Calculations on chalcopyrite MgSiP2 (under uniaxial strain of -1.6% in the [001] direction) with SCAN yield a V/N of 20.6 Å^3/atom. In experiments on unstrained MgSiP2 (I-42d), the volume is 20.65 Å³/atom (diffraction).

With LAK, we obtain for TiMoCo6 (space group P-6m2, hexagonal) a calculated Eg of 0.00 eV.

With PET-OMat-S (machine-learned potential), we obtain for CdS (space group P63mc) a Voigt–Reuss–Hill shear modulus of 18.01 GPa, a Young's modulus E in the Hill approximation of 48.58 GPa, a C11 of 79.11 GPa, a C12 of 44.75 GPa, a C13 of 36.45 GPa and a C33 of 88.00 GPa. Experimentally, CdS (hexagonal, P63mc) has a shear modulus of 15 GPa (293 K, polycrystal average from single-crystal data) and a Young's modulus of 42 GPa (293 K, polycrystal average from single-crystal data).

With r2SCAN, we obtain for MoN (space group P63/mmc) a V/N of 10.0 Å^3/atom. Experiment gives MoN (P63mc) a volume of 10.01 Å³/atom (diffraction).

With PET-OMat-S (machine-learned potential), we obtain for Pt2PdCoSi4 (space group Pm) an enthalpy of formation of -0.60 eV/atom.

With SevenNet-0+D3(BJ) (machine-learned potential), we obtain for ScTaO4 (space group P2_1, monoclinic) (remark: without LO-TO splitting) an ω_max(Γ) of 802 cm⁻¹.

With PBEsol, we obtain for FePdNiPt (space group P4/mmm, tetragonal) (-2.4% equibiaxial strain in (001)) a magnetic moment per atom of 1.12 μB per atom.

With r2SCAN, we obtain for Ge5C3 (space group P-43m, cubic) (under uniaxial strain of +2% in the [001] direction) an energy difference ΔE with respect to the unstrained lattice of 3.601 meV/atom and a σ (uniaxial, tension positive) of 4.180 GPa.

Calculations on ordered Sc0.4In0.2Al0.4N (space group C2/m, monoclinic) (+0.5% equibiaxial strain in (010)) with PET-OMat-S (machine-learned potential) yield an energy difference ΔE with respect to the unstrained lattice of 0.694 meV/atom and a mean in-plane normal stress in the tension-positive convention of 2.106 GPa.

With PBE, we obtain for La2TiRuO6 (space group P4/mmm) an enthalpy of formation of -2.64 eV/atom.

Calculations on MnCoPdNi (space group Pmmm, orthorhombic) (+1% equibiaxial strain in (001)) with r2SCAN (remark: doubtful) yield a mean Fermi speed of 4.665 10⁵ m/s.

Calculations on ordered Zr0.2Ti0.8N (space group R-3m, rhombohedral) with GFN1-xTB (tight binding) yield a V/N of 9.3 Å^3/atom.

With PET-MAD-S 1.6 (machine-learned potential), we obtain for marcasite-type CuSe2 (+0.8% equibiaxial strain in (001)) a V/N of 19.7 Å^3/atom. When unstrained CuSe2 (Pnnm) is measured, the volume is 19.43 Å³/atom (diffraction).

Calculations on Co (space group Cmcm, orthorhombic) with EAM (force field) yield a total energy with respect to the I4/mmm structure of 124.2 meV/atom.

With PBEsol, we obtain for ordered Sc0.2Ga0.4Al0.4N (space group Cm, monoclinic) (remark: doubtful: it includes the strain energy of another functional's geometry) an energy relative to the C2/m ordering of -3.571 meV/atom.

With PET-OMAD-S (machine-learned potential), we obtain for wurtzite Si0.5Ge0.5 (under uniaxial strain of +2.4% in the [11-20] direction) (remark: without LO-TO splitting) an ω_max(Γ) of 394 cm⁻¹. In the lab, Si0.5Ge0.5 (diamond-type random alloy, Fd-3m) shows a highest zone-centre phonon of 490 cm⁻¹ (film, 300 K, Raman scattering).